Calculated properties

HISS gives the tungsten vanadium oxide W2VO6 (P42/mnm) a net magnetization of 0.33 μB per atom.
r2SCAN+rVV10 predicts that Ba3FeTa2O9 (P-3m1) has a net magnetization of 0.27 μB per atom.
When InBi (P4/nmm) is measured, the volume is 29.88 Å³/atom (diffraction). r2SCAN+rVV10 gives InBi (Fm-3m) an atomic volume of 30.2 Å^3/atom.
DFT (PBEsol) gives RbFeI3 (P63/mmc) (spins parallel) a lattice parameter a of 7.938 Å, a cell length c of 6.478 Å, a density of 4.904 g/cc and a mean nearest-neighbour (NN) spacing of 3.016 Å.
Experiment gives C20H28Br2O4 (P21/c) at ambient pressure a volume of 9.72 Å³/atom (100 K, diffraction). r2SCAN+D3(BJ) gives C20H28Br2O4 (P21/c) (under 4 GPa pressure) an atomic volume of 7.8 Å^3/atom.
SevenNet-0 (machine-learned potential) predicts that the Co-Ag compound CoAg (R-3m) (+0.8% equibiaxial strain in (0001)) has a strain energy of 1.815 meV atom⁻¹ and a direction-averaged in-plane stress σip (positive for tension) of 2.431 GPa.
r2SCAN+SOC predicts that the iridium antimonide IrSb (P63mc) has an E_f of 0.20 eV per atom.
r2SCAN+rVV10 predicts that the yttrium iron cobalt germanide Y2FeCoGe4 (P1) has an average DOS within approximately ±0.4 eV of the Fermi level of 0.513 states/eV per atom.
r2SCAN meta-GGA predicts that CsCl-type MgO (under 12 GPa pressure) has a me* of 0.33 m0.
r2SCAN meta-GGA predicts that stannite Cu2CdGeSe4 (I-42m) (+1.2% uniaxial strain along [110]) has a mean ε_trans of -0.395 %.
CHGNet 0.3.0 (machine-learned potential) gives B19 WIr (+1.12% shear, axes [001] and [100]) a strain energy of 0.222 meV atom⁻¹ and a shearing stress (τ) of 0.416 GPa.
DFT (PBEsol) gives the strontium hafnium molybdenum oxide Sr2HfMoO6 (Fm-3m) an atomic volume of 13.0 Å^3/atom.
rev-vdW-DF2 gives Te3As4 (R-3m) (ε_[0001] = +1.5%, uniaxial) an atomic volume of 26.3 Å^3/atom.
PET-OMAD-S (machine-learned potential) predicts that Zn3SnHg2S6 (P1) (-2.4% uniaxial strain along [100]) has an atomic volume of 22.9 Å^3/atom.
r2SCAN meta-GGA predicts that the potassium gold arsenide KAu2As (Cmcm) has a me* of 0.20 m0.
r2SCAN meta-GGA predicts that Cu3PSe4 (I-42m) has a Debye temperature ΘD from the average sound velocity of 286.9 K.